At the DFT-PBEsol level, the (100) surface of Sc6RuCo in I4/mmm (11.1 Å film) shows a work function of 3.49 eV.

As measured, Ba2Se4Si (P21/m) has a = 9.18, b = 7.03, c = 6.87 Å (on the paper's own axes) and a density of 4.9 g/cm³ (monoclinic, calculated from X-ray cell). At the DFT-HSE06 level, Ba2Se4Si in P2_1/m, no. 11 shows a unit cell dimension a of 6.991 Å, a unit-cell edge length b of 7.068 Å, a lattice parameter c of 9.220 Å, a calculated density of 4.756 g/cc, an average nearest-neighbor distance ⟨d_NN⟩ of 2.549 Å and a β (conventional cell) of 108.5 °.

According to DFT-r2SCAN, Sr4Au3Bi in I4/mmm has a unit cell dimension a of 5.532 Å and a lattice parameter c of 15.51 Å.

At the DFT-HSE06 level, Fe2Pt3Rh4 in C2/m, no. 12 (remark: not the ground state; doubtful) shows an E_form of -0.28 eV atom⁻¹.

At the DFT-HSE06 level, MgSe4SnZn2 in I-42m, no. 121 shows an E_form of -0.75 eV atom⁻¹.

At the LC-ωPBE level, Sr2Zr3O8 in C2/m shows a Voigt–Reuss–Hill shear modulus of 51.71 GPa, an isotropic Young's modulus in the Voigt–Reuss–Hill (VRH) scheme of 135.4 GPa, a Poisson's ratio from the Hill-averaged bulk and shear moduli of 0.309, a longitudinal sound speed in the polycrystalline material of 6.236 km/s, a speed of sound (shear waves, polycrystal) of 3.277 km/s and a Debye temperature from elastic wave velocities of 439.5 K.

According to HSE06+D3(BJ), As substituting for Se (site 4 of 4) in Pt5PdSe12 in C2/m (1 in 24) has an electronic density of states near the Fermi level (within about 0.4 eV) of 0.112 states/eV per atom.

According to DFT-r2SCAN, a (001) film of CmAs (about 12 Å thick, with Sn for the outermost Cm) has a work function of 5.13 eV.

At the SevenNet-0 (machine-learned potential) level, BaRhIrSn2 in P4/nmm shows a Voigt–Reuss–Hill shear modulus of 13.52 GPa, an isotropic Young's modulus in the Voigt–Reuss–Hill (VRH) scheme of 38.58 GPa, a C11 of 121.2 GPa, a C12 of 63.43 GPa, a C13 of 79.36 GPa and a C33 of 106.8 GPa.

According to DFT-r2SCAN, Se substituting for Br in K2RuBr6 in Fm-3m (1 in 24) (remark: doubtful: the cells may be in different spin or electronic states, so their differences needn't come from the stated change) has an electronic density of states near the Fermi level (within about 0.4 eV) of 0.291 states/eV per atom.

According to DFT-PBEsol, the (010) surface of CsLiCd3O4 in Cm (3.7 Å film) has a calculated E_g (direct) of 1.477 eV.

According to DFT (LDA), the neutral Te_S defect (site 5 of 5) in ordered NbWS2.5Te1.5 in P3m1, no. 156 (36 atoms per supercell, pure elements as reference) (remark: doubtful: it includes the strain energy of another functional's geometry) has an energy of formation of 0.91 eV.